DFT results

BaMg2In3 in P63/mmc, #194 was studied in r2SCAN meta-GGA, where its V/N equals 29.2 Å³ per atom.
Fe2Rh5Ir5 in P-1, #2 was studied in r2SCAN meta-GGA, where its V/N equals 13.7 Å³ per atom.
Li4CeY3Se8 in R-3m was studied in r2SCAN meta-GGA, where its V/N equals 23.8 Å³ per atom.
Rb4MgAs2 in R-3m, #166 was studied in r²SCAN+rVV10, where its V/N equals 42.7 Å³ per atom.
Within r2SCAN meta-GGA, Sr2MgPt2Sn3 in Cm, #8 is found to have a V/N of 24.6 Å³ per atom.
Within r2SCAN meta-GGA, ScMgHf2N in P4/mmm is found to have a V/N of 17.8 Å³ per atom.
Within r2SCAN meta-GGA, CeY3N4 in P2/c, #13 is found to have a V/N of 15.1 Å³ per atom.
Within r2SCAN meta-GGA, Co5Ni in Amm2 is found to have a V/N of 10.6 Å³ per atom.
CsSO3F in P21/c was studied in r2SCAN meta-GGA, where its V/N equals 18.7 Å³ per atom.
Ca2Mg3Au2 in C2/m was studied in r2SCAN meta-GGA, where its V/N equals 23.8 Å³ per atom.
Within r2SCAN meta-GGA, Na4Er3InO8 in R-3m is found to have a V/N of 13.1 Å³ per atom.
Within r2SCAN meta-GGA, Y4Au3Ge in Pmm2, #25 is found to have a V/N of 23.8 Å³ per atom.
Nd2Co2SiC in Immm, #71 was studied in r2SCAN meta-GGA, where its V/N equals 17.7 Å³ per atom. In the lab, Nd2Co2SiC (Immm) shows a volume of 17.99 Å³/atom (296 K, diffraction).
Within r2SCAN meta-GGA, YRh5 in P6/mmm, #191 is found to have a V/N of 16.6 Å³ per atom. Measurements on it find a volume of 16.38 Å³/atom (diffraction).
Within r2SCAN meta-GGA, Sr2RuNbO6 in I4/m is found to have a V/N of 12.6 Å³ per atom.
Sc3AgAl3Ge2 in P-62m, #189 was studied in r2SCAN meta-GGA, where its V/N equals 17.9 Å³ per atom.
Within r2SCAN meta-GGA, PaP2O7 in P212121 is found to have a V/N of 17.1 Å³ per atom.
Within r²SCAN+rVV10, TlAg2AsSe4 in I222, #23 is found to have a V/N of 25.8 Å³ per atom.
Within r2SCAN meta-GGA, MgNi9Al2 in P4/mmm, #123 is found to have a V/N of 11.2 Å³ per atom.
Within r2SCAN meta-GGA, YPtZn3 in P21/m, #11 is found to have a V/N of 17.4 Å³ per atom.
MgNiZn11 in C2/m, #12 was studied in r2SCAN meta-GGA, where its V/N equals 14.5 Å³ per atom.
Within r²SCAN+rVV10, Y6AlTe2 in P-62m, #189 is found to have a V/N of 27.8 Å³ per atom.
Pt5SnP in P4/mmm, #123 was studied in r2SCAN meta-GGA, where its V/N equals 15.9 Å³ per atom.
Within r2SCAN meta-GGA, Ba2Ag3Al4Ge in P-4m2, #115 is found to have a V/N of 23.4 Å³ per atom.
La2SnSb in Cmcm, #63 was studied in r²SCAN+rVV10, where its V/N equals 33.5 Å³ per atom.
La3Pd3Al8 in Immm, #71 was studied in r2SCAN meta-GGA, where its V/N equals 20.3 Å³ per atom.
Within r²SCAN+rVV10, RbAuThS3 in Cmcm, #63 is found to have a V/N of 26.5 Å³ per atom.
CmPdCuSi2 in I-4m2, #119 was studied in r2SCAN meta-GGA, where its V/N equals 16.7 Å³ per atom.
Y2TeO6 in P321 was studied in r2SCAN meta-GGA, where its V/N equals 13.7 Å³ per atom. Experimentally, Y2TeO6 (P212121) has a volume of 13.08 Å³/atom (293 K, diffraction).
Within r²SCAN+rVV10, Na4La3NpTe8 in R-3m, #166 is found to have a V/N of 33.8 Å³ per atom.
CsNpSiS4 in P-1, #2 was studied in r²SCAN+rVV10, where its V/N equals 27.1 Å³ per atom.
Within r2SCAN meta-GGA, Pt3Ge in Imma, #74 is found to have a V/N of 15.3 Å³ per atom.